{"compound": "Ge3 Ni5 Pt3 Si5", "space_group": "Pm", "method": "BLYP", "remark": "doubtful: it includes the strain energy of another functional's geometry", "formation energy [eV/atom]": -0.21}
{"compound": "S1 Se2 Zn3", "space_group": "Imm2", "method": "SCAN", "remark": "doubtful: it includes the strain energy of another functional's geometry", "formation energy [eV/atom]": -0.83}
{"compound": "Ge5 Hf1 Nb2 Ta2", "space_group": "R3m", "method": "PBE", "formation energy [eV/atom]": -0.12}
{"compound": "B2 ZnPd", "space_group": "Pm3̄m", "method": "SevenNet-l3i5 (machine-learned potential)", "formation energy [eV/atom]": -0.56}
{"compound": "Ag2 Al2 Cu1 Ir1", "space_group": "P4̄m2", "method": "MS2", "remark": "doubtful: it includes the strain energy of another functional's geometry", "formation energy [eV/atom]": -0.05}
{"compound": "Sn2CGe", "space_group": "Pmm2", "method": "PBEsol", "formation energy [eV/atom]": 0.60}
{"compound": "As4 Co2 Y9", "space_group": "P4/mbm", "method": "PBE", "formation energy [eV/atom]": -0.85}
{"compound": "β-Si₃N₄", "system": "initialized in the P63/m phase", "experiment": "formation enthalpy -828 kJ/mol, or -1.226 eV/atom (powder, 298.15 K, fluorine combustion calorimetry)", "method": "MACE-MPA-0+D3(BJ) (machine-learned potential)", "formation energy [eV/atom]": -1.29}
{"compound": "Al4 As5 Ga1", "space_group": "Imm2", "method": "PET-MAD-S 1.6+D3(BJ) (machine-learned potential)", "formation energy [eV/atom]": -0.57}
{"compound": "BiVC2", "space_group": "R3m", "method": "r2SCAN+rVV10", "formation energy [eV/atom]": 0.84}
{"compound": "C3 O8 Sn1", "space_group": "C2", "method": "SevenNet-0 (machine-learned potential)", "formation energy [eV/atom]": -1.03}
{"compound": "Pt3 S2 Se4", "space_group": "C2/m", "method": "PET-OMat-S (machine-learned potential)", "remark": "doubtful: it includes the strain energy of another functional's geometry", "formation energy [eV/atom]": -0.36}
{"compound": "vacancy-ordered double perovskite K₂SnBr₆", "space_group": "Fm3̄m", "experiment": "K2SnBr6 (P21/c): formation enthalpy -1214 kJ/mol (at 298 K, by solution calorimetry)", "method": "PET-MAD-S 1.6 (machine-learned potential)", "formation energy [eV/atom]": -1.48}
{"compound": "rock-salt TaC", "space_group": "Fm-3m", "experiment": "formation enthalpy -150.7 kJ/mol (fcc, 298 K)", "method": "SevenNet-0 (machine-learned potential)", "formation energy [eV/atom]": -0.64}
{"compound": "Ag2 Au1 Mg3 Y3", "space_group": "Amm2", "method": "PBEsol", "formation energy [eV/atom]": -0.24}
{"compound": "Ge1 O8 Si1 Zr2", "space_group": "Cmm2", "method": "PBEsol", "formation energy [eV/atom]": -2.78}